When BeGeAs2 (space group I-42d) is calculated with r²SCAN, the mean electron mass is 0.36 electron masses.

When Hg2GeS4 (space group P-42m) is calculated with r²SCAN, the energy above competing phases is 27 meV/atom.

In the lab, BN (F-43m) shows a volume of 5.91 Å³/atom (diffraction). We ran r²SCAN+D4 on wurtzite BN and found that its volume is 6 Å³ per atom.

When rhombohedral PbMgSe2 (space group R-3m, rhombohedral) is calculated with rev-vdW-DF2, the energy of formation is -0.9 eV per atom.